DFT results

PBE run on purple plague (AuAl₂) in Fm3̄m, (110) surface, 8.6 Å thick film finished: mean nearest-neighbor separation = 2.626 Å, film thickness measured between the outermost atomic centers = 6.624 Å, minimum nearest-neighbour distance = 2.596 Å
MACE-MPA-0 (machine-learned potential) run on orthorhombic CoTe₂, (001) surface, 9.8 Å thick film finished: γ_surf = 0.59 J m⁻²
PBEsol run on CsCl-type RbCl, (110) surface, 11.0 Å thick film finished: electron affinity χ = 1.18 eV [experiment: RbCl (Fm-3m): electron affinity 0.5 eV (film, photoelectric yield with synchrotron radiation)]
PBEsol run on tetragonal PbWO₄, (001) surface, 14.9 Å thick film finished: electron affinity χ = 4.04 eV
r2SCAN run on Co₂NiSi₆ in P3̄m1, substitutional Mn on the Co site (MnCo), dopant: Mn, 12.5% finished: electronic density of states near the Fermi level (within about 0.4 eV) = 0.240 states/eV per atom, spin polarization ratio near the Fermi energy = -8.81 %
PBE+D3 run on antifluorite Na2S in Fm-3m, (111) surface, 11.3 Å film finished: electron affinity χ = 1.14 eV
r2SCAN run on HfN in P63/mmc, (10-10) surface, 10.8 Å film (remark: doubtful: it includes the strain energy of another functional's geometry) finished: γ_surf = 2.26 J m⁻²
PBE run on ordered Hf₀.₅Ti₀.₅Ge in Amm2, (010) surface, 5.8 Å thick film finished: electronic density of states near the Fermi level (within about 0.2 eV) = 0.814 states/eV per atom
HSE06 run on GeSn₂N₄ in P2₁/m finished: calculated band gap E_g = 1.87 eV
r2SCAN+D4 run on ordered Mg₀.₂₅Zn₀.₇₅O in P3m1, substitutional N on the O site (NO) (site 4 of 4), 1 out of 16 finished: total magnetic moment per cell = 1 Bohr magnetons, maximum spin magnetic moment on a single atom = 0.421 Bohr magnetons
PBEsol run on CuAl₃ in C2/m, substitutional Ga on the Al site (GaAl) (next to 8 Al and 4 Cu), dopant: Ga, 5.56% finished: a-axis lattice constant = 8.930 Å, b-axis length = 2.824 Å, c lattice constant = 4.770 Å, average distance from the impurity site to the 12 nearest atoms = 2.788 Å, lattice volume change on a per-atom basis = 0.025 %
HSE06 run on TaVNb2O10 in Pm finished: calculated band gap E_g = 2.97 eV
SevenNet-l3i5 (machine-learned potential) run on TiNbC in P3m1 finished: lowest zone-centre optic mode frequency (negative when imaginary) = 196.7 1/cm
PBEsol run on Ga₃Al₄P₇ in R3m, substitutional Pb on the Ga site (PbGa) (site 3 of 3), 1 out of 9 finished: substitution energy = 2.19 eV
LDA run on Zr₃CN₂ in P3̄m1, (101̄0) surface, 5.6 Å thick film finished: electronic density of states near the Fermi level (within about 0.2 eV) = 0.500 states/eV per atom
PBEsol run on ordered Ta₀.₅Nb₀.₅C in Pmm2, neutral Nb vacancy defect (VNb), supercell size: 32 atoms finished: electronic density of states near the Fermi level (within about 0.4 eV) = 0.574 states/eV per atom
PBE+D3(BJ) run on NbSeTe in P6₃mc, 2D sheet, 2-layer finished: cleaving energy = 0.63 J m⁻²
PBE run on FeNi₂Zn in Pmmm, (110) surface, 4.1 Å thick film finished: electron work function = 4.29 eV
LDA run on Mn₃Ga in P6̄m2 finished: magnetic moment per atom = 0.25 Bohr magnetons per atom [experiment: Mn3Ga (D0_22, I4/mmm): saturation moment per atom 0.1 μB]
PBE run on Mo₆PtAl in Pm3̄, neutral Pt vacancy defect (VPt), supercell size: 32 atoms finished: electronic density of states near the Fermi level (within about 0.4 eV) = 0.751 states/eV per atom
PBEsol run on Ni₂Al₅ in C2/m, (100) surface, 13.3 Å thick film finished: electronic density of states near the Fermi level (within about 0.2 eV) = 0.394 states/eV per atom
PBEsol run on CaPd₂As₂ in I4/mmm, (100) surface, 4.3 Å thick film finished: γ_surf = 0.83 J m⁻²
PBEsol run on CsI₃ in Pnma, (001) surface, 10.5 Å thick film finished: electron affinity χ = 4.18 eV
PET-OMat-S (machine-learned potential) run on Co₃S₄ in I4₁/amd, substitutional Zn on the Co site (ZnCo) (4-fold site), 1 out of 12 finished: substitution energy = -0.18 eV